{"formula": "NaInSe2", "sg": "#166", "case": "ε_[1-100] = -1.2%, uniaxial", "xc": "revPBE+D3(BJ)", "volume [Å³/atom]": 23, "experiment": "unstrained NaInSe2 (R-3m): volume 23.79 Å³/atom (diffraction)"}
{"formula": "SnMoS3Se", "sg": "#156", "case": "6 GPa", "xc": "LDA", "volume [Å³/atom]": 18}
{"formula": "Cd5HgS6", "sg": "#156", "xc": "PET-OMat-S (machine-learned potential)", "volume [Å³/atom]": 26}
{"formula": "Si5C4Ge", "sg": "#82", "case": "(001) plane strained biaxially by -0.5%", "xc": "PBE", "volume [Å³/atom]": 12}
{"formula": "Zn2SSe", "sg": "#156", "xc": "rSCAN", "volume [Å³/atom]": 21}
{"formula": "CrFeCN", "sg": "P3m1", "xc": "MACE-MPA-0 (machine-learned potential)", "volume [Å³/atom]": 9}
{"formula": "vanadium trioxide", "sg": "#166", "case": "2 GPa", "xc": "PBE", "volume [Å³/atom]": 18, "experiment": "V2O3 (R-3c) at ambient pressure: volume 9.86 Å³/atom (diffraction)"}
{"formula": "cubic GeTe", "sg": "Fm-3m", "xc": "PBE", "volume [Å³/atom]": 27, "experiment": "volume 27.16 Å³/atom (diffraction)"}
{"formula": "GeSi3", "sg": "#12", "case": "ε_[100] = +1.5%, uniaxial", "xc": "GFN1-xTB (tight binding)", "volume [Å³/atom]": 23}
{"formula": "fluorite-type CoSi2", "sg": "Fm-3m", "xc": "GFN1-xTB (tight binding)", "volume [Å³/atom]": 14, "experiment": "volume 12.87 Å³/atom (diffraction)"}
{"formula": "Na3ScAs2", "sg": "#65", "case": "2 GPa", "xc": "r2SCAN", "volume [Å³/atom]": 28}
{"formula": "SnCd6SeTe6", "sg": "#8", "xc": "PET-OMAD-S (machine-learned potential)", "remark": "doubtful", "volume [Å³/atom]": 27}
{"formula": "mercury(I) iodide", "sg": "#216", "xc": "rev-vdW-DF2", "volume [Å³/atom]": 47, "experiment": "HgI (I4/mmm): volume 35.39 Å³/atom (diffraction)"}
{"formula": "Pb5S4Se", "sg": "#139", "case": "6 GPa", "xc": "PBEsol", "volume [Å³/atom]": 24}
{"formula": "Ba3Y2O5F2", "sg": "I4/mmm", "xc": "LDA", "volume [Å³/atom]": 17}
{"formula": "MgPbSe2", "sg": "#166", "xc": "PET-OMAD-S (machine-learned potential)", "volume [Å³/atom]": 24}
{"formula": "disilicon dinitride oxide", "sg": "#36", "case": "(100) plane strained biaxially by +1%", "xc": "r2SCAN", "volume [Å³/atom]": 12, "experiment": "unstrained Si2N2O (Cmc21): volume 11.70 Å³/atom (diffraction)"}
{"formula": "HfNbN2", "sg": "#156", "xc": "PBE", "volume [Å³/atom]": 14}
{"formula": "InB2N3", "sg": "#187", "xc": "PBE+D3(BJ)", "volume [Å³/atom]": 12}
{"formula": "SnCdO2", "sg": "P21/m", "xc": "PBEsol+D3(BJ)", "volume [Å³/atom]": 17}
{"formula": "GaAlP2", "sg": "#115", "case": "ε_[100] = +0.75%, uniaxial", "xc": "PBE+D3(BJ)", "volume [Å³/atom]": 20}
{"formula": "ZrGe2WO8", "sg": "#35", "xc": "MACE-MPA-0 (machine-learned potential)", "volume [Å³/atom]": 11}
{"formula": "InB3N2As2", "sg": "#160", "case": "8 GPa", "xc": "r2SCAN", "volume [Å³/atom]": 12}
{"formula": "GaAl3O6", "sg": "#146", "case": "ε_[11-20] = +2%, uniaxial", "xc": "PET-OMAD-S (machine-learned potential)", "volume [Å³/atom]": 9}
{"formula": "WMo3Se6Te2", "sg": "#156", "case": "ε_[1-100] = -1%, uniaxial", "xc": "rev-vdW-DF2", "volume [Å³/atom]": 22}
{"formula": "Ti2PdNiSi4", "sg": "#6", "case": "3 GPa", "xc": "PET-OMat-S (machine-learned potential)", "volume [Å³/atom]": 14}
{"formula": "TiSn3S5Se3", "sg": "P3m1", "xc": "PBE+D3(BJ)", "volume [Å³/atom]": 23}
{"formula": "GeSi2", "sg": "#156", "case": "ε_[0001] = -1%, uniaxial", "xc": "PET-OMat-S (machine-learned potential)", "volume [Å³/atom]": 21}
{"formula": "Li3In", "sg": "#225", "xc": "PBE", "volume [Å³/atom]": 18}
{"formula": "WHfSe4", "sg": "#156", "xc": "rVV10", "volume [Å³/atom]": 24}
{"formula": "V2Al", "sg": "#136", "case": "(001) plane strained biaxially by -1.2%", "xc": "r2SCAN", "volume [Å³/atom]": 14}
{"formula": "disodium sulfide", "sg": "#194", "xc": "WC", "volume [Å³/atom]": 20, "experiment": "Na2S (Fm-3m): volume 23.39 Å³/atom (diffraction)"}